Computed values

Within rSCAN, gallium monoarsenide [R-3m] is found to have a computed direct band gap of 0.834 eV. As measured, GaAs (F-43m) has a band gap of 1.42 eV (300 K, bulk). ordered Hf0.5Zr0.5O2 [Cmmm] was studied in HSE06@PBE, where its computed direct band gap equals 5.593 eV. A (11-20) slab of ordered Cd0.25Hg0.25Zn0.5S [P3m1] (5.9 Å film) was studied in PBE, where its computed direct band gap equals 2.075 eV. Within MS2, the (010) surface of GeSiO4 [P21212] (7.0 Å film) is found to have a computed direct band gap of 3.078 eV. Within GLLB-SC, a (001) slab of rutile hafnium(IV) oxide [P42/mnm] (4.8 Å film) is found to have a computed direct band gap of 5.724 eV. Measurements on bulk HfO2 (monoclinic, P21/c) find a smallest direct gap of 5.61 eV (powder, 300 K, diffuse reflectance). YSc2InN4 [I-4m2] was studied in HSEsol, where its computed direct band gap equals 1.754 eV. Within PBE0@PBE, a (010) slab of germanium(IV) selenide [Fdd2] (15.5 Å film) is found to have a computed direct band gap of 3.026 eV. When bulk GeSe2 (P21/c) is measured, the band gap is 2.5 eV (crystalline). A (100) slab of BaZnPF [P4/nmm] (6.3 Å film) was studied in HSE06@PBE, where its computed direct band gap equals 1.627 eV. Within HSE06@PBE, a sheet of gallium monosulfide [R-3m] (3 layers) is found to have a computed direct band gap of 2.728 eV. Measurements on GaS (3-layer polytype, R-3m) find a band gap of 2.55 eV (film, room-temperature photoluminescence). A (11-20) slab of LiAgCl2 [R3m] (8.0 Å film) was studied in HSE06, where its computed direct band gap equals 4.363 eV. Within PBE, ordered Zr0.5Ti0.5S2 [P21/m] is found to have a computed direct band gap of 0.621 eV. Within HSE06+D3(BJ), ordered CdSe0.5Te0.5 [P3m1] is found to have a computed direct band gap of 1.230 eV. A (11-20) slab of wurtzite indium monoarsenide [P63mc] (6.5 Å film) was studied in PBE+D3(BJ), where its computed direct band gap equals 1.174 eV. When InAs (wurtzite, P63mc) is measured, the band gap is 0.48 eV (nanostructure, 10 K, polarized photocurrent spectroscopy). The (110) surface of BeTe [F-43m] (9.9 Å film) was studied in HSE06@PBE, where its computed direct band gap equals 2.932 eV. Experimentally, bulk BeTe (F-43m) has a smallest direct gap of 4.1 eV (298 K). A (001) slab of yttrium orthoniobate [P2/c] (8.0 Å film) was studied in PBE0@PBE, where its computed direct band gap equals 6.336 eV. Experiment gives bulk YNbO4 (monoclinic fergusonite, C2/c) a band gap of 4.55 eV (powder, UV-vis diffuse reflectance). Within HSE06@PBE, a (010) slab of Mg3Se2S [Cmc21] (3.6 Å film) is found to have a computed direct band gap of 4.237 eV. A (111) slab of vacancy-ordered double perovskite cesium chlorostannate [Fm-3m] (17.9 Å film) was studied in HSE06@PBE, where its computed direct band gap equals 4.101 eV. Measurements on bulk Cs2SnCl6 (Fm-3m) find an optical gap of 4.53 eV (powder, diffuse reflectance). A sheet of ordered In0.5Ga0.5S [R3m] (3 layers) was studied in SCAN, where its computed direct band gap equals 1.369 eV. Within LDA, a sheet of ordered InOCl0.5Br0.5 [Pmm2] (2 layers) is found to have a computed direct band gap of 2.154 eV. A (110) slab of zinc-blende cadmium monosulfide [F-43m] (4.1 Å film) was studied in WC, where its computed direct band gap equals 2.332 eV. Experimentally, bulk CdS (sphalerite, F-43m) has a band gap of 2.42 eV (298 K). Within PBE0@PBE, a (10-10) film of aluminium nitride (about 14 Å thick) is found to have a computed direct band gap of 4.758 eV. A (10-10) film of CdSe (about 8 Å thick, with S for the outermost Se) was studied in HSE06, where its computed direct band gap equals 2.417 eV. Within r²SCAN+D3(BJ), the (010) surface of cotunnite-type CaH2 [Pnma] (7.1 Å film) is found to have a computed direct band gap of 3.816 eV. Within HSE06@PBE, CsLuS2 [R-3m] is found to have a computed direct band gap of 3.839 eV. A (11-20) slab of PbAl2HfO6 [P-3m1] (5.2 Å film) was studied in HSE06, where its computed direct band gap equals 3.115 eV. zinc-blende gallium mononitride was studied in PBE0@PBE, where its computed direct band gap equals 3.365 eV. As measured, it has a band gap of 3.23 eV (β, 300 K, direct). Within PBE0@PBE, a (110) slab of cubic cadmium difluoride (9.5 Å film) is found to have a computed direct band gap of 5.994 eV. In experiments on bulk CdF2 (Fm-3m), the smallest direct gap is 8.4 eV. Within PBEsol, a (11-20) film of SrMg2CO (about 8 Å thick (on the ordered crystal's own axes), with Pb for the outermost Sr) is found to have a computed direct band gap of 0.524 eV. Within optB88-vdW, rhombohedral perovskite BiAlO3 is found to have a computed direct band gap of 3.021 eV. Within PBEsol, a (11-20) slab of lithium gallium ditelluride [R3m] (8.7 Å film) is found to have a computed direct band gap of 1.052 eV. In the lab, bulk LiGaTe2 (I-42d) shows a band gap of 2.41 eV. Within HSEsol, a sheet of 1T-SnSe2 [P-3m1] (1 layer) is found to have a computed direct band gap of 1.770 eV. As measured, bulk SnSe2 (CdI2 type, P-3m1) has a smallest direct gap of 1.97 eV (single crystal, 77 K, allowed direct transitions, optical absorption edge). A (100) slab of BaClBr [P4/nmm] (12.3 Å film) was studied in PBE0@PBE, where its computed direct band gap equals 6.720 eV.